Benchmark for RuI3 (R-3)

Lattice constant a
- calculated, r²SCAN+rVV10: 6.845 Å
- experiment: 6.791 Å (single crystal, 300 K, single-crystal X-ray diffraction)

Lattice constant c
- calculated, r²SCAN+rVV10: 18.87 Å
- experiment: 19.026 Å (single crystal, 300 K, single-crystal X-ray diffraction)